Simulation summary

Q: What does Stillinger-Weber (force field) give for ordered Zn₀.₂₅Hg₀.₇₅Se [P4̄3m]?
A: The mixing energy relative to ZnSe and HgSe in the F4̄3m structure is 8.876 meV/atom.

Task: estimate the PBEsol result for ordered Ge₀.₅Si₀.₅C [P4̄m2] (+0.5% uniaxial strain parallel to [001]).
Answer: average electron effective mass 0.30 m0

Q: What does rev-vdW-DF2 give for CdPbS2 [P-4m2]?
A: The average electron effective mass is 0.36 m0.

Task: estimate the PBEsol result for VFeBi [F4̄3m] (lattice parameters set to VFeSb values).
Answer: theoretical electronic band gap 0.35 eV

Task: estimate the WC result for rock-salt strontium selenide [Fm3̄m] (ε_biax = +3% in the (001) plane, all other strains zero).
Answer: theoretical electronic band gap 2.12 eV
Measurements on unstrained SrSe (NaCl type, Fm-3m) find an optical gap of 3.73 eV (300 K, absorption edge).

Q: What does r2SCAN give for ZrNbSi [P3m1]?
A: The intrinsic resistivity at 300 K is 24.3 μΩ·cm.

Task: estimate the PET-OMAD-S (machine-learned potential) result for In₃P₂Sb [I4̄m2].
Answer: polycrystalline shear modulus in the Voigt-Reuss-Hill approximation 23.31 GPa, E_Hill 61.17 GPa, elastic modulus C11 89.69 GPa, elastic modulus C12 27.46 GPa, elastic modulus C13 44.77 GPa and elastic modulus C33 75.29 GPa

Q: What does LDA give for TiN [Fm-3m] (on the lattice of HfN)?
A: The elastic modulus C44 is 140.8 GPa, the ν_H is 0.139, the longitudinal wave velocity of the polycrystalline aggregate is 7.614 km s⁻¹, the transverse wave speed c_T in a polycrystalline solid is 4.929 km s⁻¹ and the Debye temperature Θ_D from the average sound velocity is 721.2 K.
When unstrained TiN (Fm-3m) is measured, the Poisson's ratio is 0.25, the longitudinal speed of sound is 9.4 km/s (Brillouin scattering), the transverse speed of sound is 5.72 km/s (Brillouin scattering) and the Debye temperature is 650 K. When unstrained TiN (cubic, Fm-3m) is measured, the C44 is 163 GPa.

Task: estimate the PET-OMat-S (machine-learned potential) result for BaAg₂As₂ [I4/mmm].
Answer: volume 24.1 Å³/atom
In the lab, it shows a volume of 23.02 Å³/atom (295 K, diffraction).

Task: estimate the PBEsol result for diamond cubic Si [Fd-3m].
Answer: polycrystalline shear modulus in the Voigt-Reuss-Hill approximation 61.62 GPa, E_Hill 151.6 GPa, elastic modulus C11 156.4 GPa, elastic modulus C12 62.39 GPa, elastic modulus C44 73.83 GPa and ν_H 0.230
Experiment gives Si (Fd-3m) a shear modulus of 66.7 GPa (298 K, Voigt-Reuss-Hill average), a Young's modulus of 160 GPa (298 K), a C11 of 165.7 GPa (single crystal, 293 K, ultrasonic), a C12 of 65 GPa (cubic, single crystal), a C44 of 80 GPa (single crystal, 300 K) and a Poisson's ratio of 0.28 (cubic).

Task: estimate the HSE06@PBE result for BN (boron nitride) [Fmm2] ((010)-plane biaxial strain: -3%).
Answer: theoretical direct band gap 6.156 eV
When BN (hexagonal (layered), P63/mmc) is measured, the smallest direct gap is 6.42 eV (film, 300 K, photocurrent excitation spectroscopy).

Q: What does r2SCAN+SOC give for Cu₃Pt [Fm3̄m]?
A: The volume is 12.5 Å³/atom.

Task: estimate the r2SCAN result for ordered Sc₀.₅Al₀.₅N [P3m1] (lattice parameters set to ScGaN₂ values).
Answer: average electron effective mass 1.17 m0

Task: estimate the LDA result for rock-salt BaSe [Fm-3m].
Answer: polycrystalline shear modulus in the Voigt-Reuss-Hill approximation 24.30 GPa, E_Hill 61.65 GPa, elastic modulus C11 104.9 GPa, elastic modulus C12 14.16 GPa, elastic modulus C44 15.57 GPa and ν_H 0.269

Q: What does PBEsol give for BeTe [F-43m] (+0.75% biaxial strain in the (001) plane)?
A: The static dielectric constant ε_0 is 8.6.

Q: What does LDA give for SrAgTeF [P4/nmm]?
A: The formation energy from the elements is -2.04 eV atom⁻¹.

Q: What does PBEsol give for W2PtAl5 [P4/mmm]?
A: The electronic DOS in a window of about ±0.2 eV centered on the Fermi energy is 0.530 states/eV per atom, the polycrystalline shear modulus in the Voigt-Reuss-Hill approximation is 72.18 GPa, the E_Hill is 190.1 GPa, the elastic modulus C11 is 252.4 GPa, the elastic modulus C12 is 168.3 GPa and the elastic modulus C13 is 113.4 GPa.

Task: estimate the PBEsol result for CuIn₂ [I4/mcm] (lattice parameters set to AgIn₂ values).
Answer: intrinsic resistivity at 300 K 16.7 μΩ·cm

Task: estimate the PBEsol result for VNbCN [R3m].
Answer: mass per unit volume 7.209 g/cm³, average distance from each atom to its closest neighbor 2.098 Å, a 3.031 Å, lattice constant c 14.76 Å and ⟨d_NN⟩ (V site, 6-fold coordination) 2.102 Å

Q: What does PBE+D3(BJ) give for LiCd [Fd3̄m] (lattice parameters set to LiAl values)?
A: The electronic DOS in a window of about ±0.2 eV centered on the Fermi energy is 0.281 states/eV per atom and the mean Fermi speed is 11.40 10⁵ m/s.

Task: estimate the PBEsol result for cubic barium chloride.
Answer: ν_H 0.330, longitudinal wave velocity of the polycrystalline aggregate 3.756 km s⁻¹, transverse wave speed c_T in a polycrystalline solid 1.893 km s⁻¹ and Debye temperature Θ_D from the average sound velocity 199.7 K

Task: estimate the SevenNet-l3i5 (machine-learned potential) result for Cu₂ZnO₃ [P3̄m1].
Answer: formation energy from the elements -0.67 eV atom⁻¹

Task: estimate the PBE result for ordered K₁.₂₅Na₀.₇₅O [P4̄3m] (remark: doubtful: the cell and its end members may not have kept one structure).
Answer: mixing energy relative to Na₂O and K₂O in the Fm3̄m structure 65.45 meV/atom

Task: estimate the PBEsol result for antifluorite K2PtCl6 [Fm-3m].
Answer: polycrystalline shear modulus in the Voigt-Reuss-Hill approximation 8.38 GPa, E_Hill 21.38 GPa, elastic modulus C11 24.67 GPa, elastic modulus C12 11.55 GPa and elastic modulus C44 9.87 GPa